compound; space group; case; theory; remark; result; experimental value
tetragonal HfO2(100); P42/nmc, #137; film 16.2 angstroms in thickness; DFT (PBE); -; VBM depth below vacuum 5.6 eV; -
hexagonal ZrN; P63/mmc, #194; -; MACE-MPA-0 (machine-learned potential); -; "shear modulus (VRH average) 137.0 GPa; E_Hill 342.1 GPa; stiffness matrix element C11 428.7 GPa; stiffness matrix element C12 112.2 GPa; stiffness matrix element C13 121.4 GPa; stiffness matrix element C33 474.0 GPa"; "ZrN (cubic rocksalt, Fm-3m): shear modulus 157 GPa; ZrN (fcc, Fm-3m): Young's modulus 510 GPa"
monoclinic SbAs7; Pm, #6; silicon replacing arsenic (site 7 of 7), sublattice concentration 1/28; PBE+D3(BJ); -; substitution energy E_sub 0.2 eV; -
cubic Ni3In; Pm-3m, #221; neutral nitrogen interstitial, 32-site supercell, μ_Ni at the Ni-rich limit; MACE-MPA-0 (machine-learned potential); -; defect formation enthalpy ΔHf -0.6 eV; -
maslovite (PtBiTe); -; -; DFT (PBEsol); doubtful: it includes the strain energy of another functional's geometry; E_form -0.3 eV/atom; -
trigonal Cd2HgS2Te; P3m1, #156; -; PET-OMAD-S (machine-learned potential); -; E_form -0.4 eV/atom; -
GeSb2SeTe3; -; two-dimensional structure; DFT (PBEsol); doubtful; EA 4.1 eV; -
In4BAs2Sb3; Cm; neutral In vacancy (next to 1 As and 3 Sb), 30-atom cell, from the pure elements; DFT (PBE); doubtful: it includes the strain energy of another functional's geometry; defect formation enthalpy ΔHf 0.4 eV; -
YInO3; Pm; -; DFT (PBEsol); doubtful; hole conductivity effective mass (directional harmonic mean) 1.523 m₀; -
monoclinic SnSi3O8; C2/m, #12; nitrogen replacing oxygen (next to 3 Si), x_N = 6.25%; DFT (PBE); -; "unit cell dimension a 8.702 angstrom; lattice parameter b 5.726 angstrom; c-axis lattice parameter 4.404 angstrom; mean dopant–neighbour distance over the 3 closest atoms 1.910 angstrom; change in cell volume per atom 0.793 %"; -
triclinic NaH4N3C3O4; P-1, #2; -; PBE+D3(BJ); -; "unit cell dimension a 3.587 angstrom; lattice parameter b 9.125 angstrom; c-axis lattice parameter 9.168 angstrom; D_calc 1.897 g/cm3; average nearest-neighbor distance ⟨dNN⟩ 1.224 angstrom; avg. distance from Na to its 11 NNs 2.630 angstrom"; a = 3.597, b = 9.126, c = 9.234 Å (on the paper's own axes)
AlB2N3; Cc; (010) surface, 8.0 Å film; DFT (PBEsol); -; EA 2.9 eV; -
rhombohedral Pb2HfZrO6; R3m, #160; neutral hafnium-on-lead antisite defect (site 1 of 2), 30-site supercell, all Δμ = 0 relative to the elemental phases; SevenNet-l3i5+D3(BJ) (machine-learned potential); -; defect formation enthalpy ΔHf 0.0 eV; -
orthorhombic GeSiO4(010); P21212, #18; film 7.0 angstroms in thickness; DFT (PBE); -; "average nearest-neighbor distance ⟨dNN⟩ 1.730 angstrom; height difference between the highest and lowest nuclei in the film 6.624 angstrom; smallest interatomic separation 1.650 angstrom"; -
Tl3AsSe2S; Cm; -; PET-OMat-S (machine-learned potential); -; E_form -0.3 eV/atom; -
orthorhombic TaMoS4; Pmmn, #59; arsenic replacing sulfur (next to 1 Mo and 2 Ta), sublattice concentration 1/16; optB88-vdW; doubtful: it includes the strain energy of another functional's geometry; substitution energy E_sub 2.6 eV; -
tetragonal PbTiO3; -; nitrogen replacing oxygen (2-fold site), sublattice concentration 1/18; DFT (PBE); doubtful; highest spin magnetic moment among all atomic sites 0.522 μ_B; -
tetragonal Sr2ZrTiO6; I4/m, #87; -; DFT (PBE); -; average volume per atom 13 A^3/atom; -
trigonal WMo3S4Te4; P3m1, #156; bromine replacing tellurium (site 1 of 4), sublattice concentration 1/12; rev-vdW-DF2; -; calculated energy of the lowest unoccupied state relative to the highest occupied state 0.000 eV; -
tetragonal Fe2CoNi; I4/mmm, #139; -; DFT (PBE); -; average volume per atom 11 A^3/atom; -
trigonal WMoSe2S2; P3m1, #156; bismuth replacing sulfur (site 2 of 4), sublattice concentration 1/12; rVV10; -; "calculated largest gap near EF 0.221 eV; calculated energy of the lowest unoccupied state relative to the highest occupied state 0.000 eV"; WMoSe2S2 (alloy, P63/mmc): optical gap 1.74 eV (nanostructure, UV-Vis absorbance)
trigonal CaZn2Sb2(11-20); P-3m1, #164; film 8.8 angstroms in thickness; DFT-LDA; -; EA 3.2 eV; -
rhombohedral GaAl3As4; R3m, #160; lead replacing aluminum (site 3 of 3), sublattice concentration 1/12; AM05; doubtful: it includes the strain energy of another functional's geometry; substitution energy E_sub 1.9 eV; -
hexagonal close-packed Sr(10-10); -; film 10.8 angstroms in thickness; DFT (PBEsol); -; workfunction 2.6 eV; Sr (fcc, Fm-3m): work function 2.59 eV